First-principles data

| Compound | Symmetry | System | lab value | Functional | Remark | Result |
|---|---|---|---|---|---|---|
| cubic Ti7GaN2 | No. 225 | - | - | hybrid DFT (HSE06) | - | computed electronic band gap 0.00 eV |
| tetragonal KNi2Se2 | No. 139 | at 4 gigapascals | KNi2Se2 (I4/mmm) at ambient pressure: resistivity = 350 μΩ cm (polycrystal, 295 K) | DFT-PBEsol | - | ρ(300 K) 81.2 micro-ohm cm |
| LaYInAl | F-43m | - | - | MACE-MPA-0 (machine-learned potential) | - | softest optical mode frequency at q = 0 (negative if unstable) 111.9 cm^-1 |
| tetragonal RbTl2NbSe4 | No. 121 | - | - | TM | - | computed electronic band gap 1.87 eV |
| tetragonal SrCa2Zn3 | No. 123 | - | - | DFT-PBEsol | - | density of states within about 0.2 eV of the Fermi energy 0.684 states/eV per atom; Hill shear modulus 22.35 GPa; Hill-averaged Young's modulus 54.91 GPa; elastic tensor component C11 55.56 GPa; elastic tensor component C12 22.47 GPa; elastic tensor component C13 23.34 GPa |
| tetragonal TaRh | No. 123 | - | - | HSE12 | - | bulk elastic modulus 268 GPa |
| rhombohedral gallium telluride | No. 166 | ε_[11-20] = +1.5%, uniaxial | - | rVV10 | - | softest optical mode frequency at q = 0 (negative if unstable) 43.91 cm^-1 |
| In4SnO8 | C2/m | - | - | MACE-MPA-0 (machine-learned potential) | - | bulk elastic modulus 98 GPa |
| monoclinic ordered CdSe0.75Te0.25 | No. 6 | - | - | DFT-PBEsol | - | average volume per atom 29.6 Å³/atom |
| trigonal ZrHfMo | No. 156 | - | - | PET-OMAD-S (machine-learned potential) | - | elastic tensor component C44 51.48 GPa; Poisson's ratio from the Hill-averaged bulk and shear moduli 0.378; aggregate compressional wave velocity VP 3.955 km s⁻¹; polycrystalline transverse sound velocity 1.755 km s⁻¹; Debye temperature derived from elastic moduli 220.9 K |
| BiSbSe3 | P2/m | - | - | rVV10 | - | Hill shear modulus 22.08 GPa; Hill-averaged Young's modulus 55.64 GPa; Γ-point frequency of the computational cell's topmost phonon branch 181.7 cm^-1; mixing energy relative to Bi2Se3 and Sb2Se3 in the R-3m structure 1.091 meV atom⁻¹; Poisson's ratio from the Hill-averaged bulk and shear moduli 0.260 |
| monoclinic Sr3Ca3Ga4As8 | No. 5 | - | - | DFT-PBEsol | - | conduction-band effective mass 0.32 m_e |
| hexagonal LaHBrI | No. 186 | - | - | vdW-DF3-opt1 | - | average volume per atom 26.9 Å³/atom |
| cubic MgPdCuGe | No. 216 | - | - | HSEsol | - | density of states within about 0.2 eV of the Fermi energy 0.224 states/eV per atom; Fermi-surface average of vF 11.56 10⁵ m/s |
| Heusler NbRu2Al | - | - | - | SevenNet-0 (machine-learned potential) | without LO-TO splitting | highest phonon wavenumber at q = 0 (without LO–TO splitting) 261 cm^-1 |
| A15 Nb3Pt | Pm-3n | - | volume = 17.13 Å³/atom (diffraction) | DFT (LDA) | - | average volume per atom 16.5 Å³/atom |
| monoclinic K2SnCd2Te4 | No. 12 | - | - | hybrid DFT (HSE06) | - | softest optical mode frequency at q = 0 (negative if unstable) 19.66 cm^-1 |
| hexagonal Na2CdZnP2 | No. 187 | - | - | DFT-PBEsol | - | average volume per atom 21.2 Å³/atom |
| CuGaI4 | I-4 | at 1 GPa | - | CHGNet 0.3.0+D3(BJ) (machine-learned potential) | - | softest optical mode frequency at q = 0 (negative if unstable) 30.82 cm^-1 |
| tetragonal Y2NBi | No. 129 | +2% (110) biaxial strain | - | optB86b-vdW | - | average volume per atom 23.9 Å³/atom |
| orthorhombic TiAl5Mo3Ni3 | No. 35 | - | - | DFT (r2SCAN) | - | mean bond length at the Al site for 14-fold coordination 2.800 Å |
| orthorhombic cobalt monosilicide | No. 62 | -2.4% (001) biaxial strain | - | DFT-PBEsol | - | softest optical mode frequency at q = 0 (negative if unstable) 136.9 cm^-1 |
| cubic KAg3TiSe4 | No. 215 | - | - | r2SCAN+D3(BJ)-ATM | doubtful | conduction-band effective mass 0.68 m_e |
| hexagonal nitrogen | No. 194 | - | N2 (Pa-3): highest zone-centre phonon = 2328 cm⁻¹ (Raman) | rev-vdW-DF2 | without LO-TO splitting | highest phonon wavenumber at q = 0 (without LO–TO splitting) 2341 cm^-1 |
| orthorhombic Pd4Ag4AlGa | No. 65 | - | - | DFT (r2SCAN) | - | computed electronic band gap 0.00 eV |
| monoclinic lithium metaplumbate | No. 15 | - | - | LMBJ | - | computed minimum direct band gap 2.936 eV |
| monoclinic Ir2SbAsSe2 | No. 4 | ε_[001] = -2.25%, uniaxial | - | DFT (r2SCAN) | - | strain energy 9.017 meV atom⁻¹; uniaxial normal stress (compression negative) -6.860 GPa |
| AgCuF6 | R-3 | +1.2% biaxial strain in the (11-20) plane | - | DFT (r2SCAN) | - | softest optical mode frequency at q = 0 (negative if unstable) 123.9 cm^-1 |
| tetragonal Cu2GaBTe4 | No. 82 | - | - | PET-MAD-S 1.6 (machine-learned potential) | - | Hill shear modulus 31.34 GPa; Hill-averaged Young's modulus 79.80 GPa; elastic tensor component C11 85.89 GPa; elastic tensor component C12 45.45 GPa; elastic tensor component C13 45.08 GPa; elastic tensor component C33 84.21 GPa |
| monoclinic Pb6SSe5 | No. 12 | +0.5% (100) biaxial strain | - | DFT-PBEsol | doubtful: the gap is so narrow that the bands may be crossed or inverted | computed electronic band gap 0.13 eV |
| orthorhombic ZrTiNbGa | No. 35 | - | - | BEEF-vdW | - | density of states within about 0.4 eV of the Fermi energy 1.123 states/eV per atom |
| trigonal Ga4P2AsSb | No. 156 | constrained to the Al4P2AsSb lattice | - | hybrid DFT (HSE06) | - | computed electronic band gap 0.26 eV |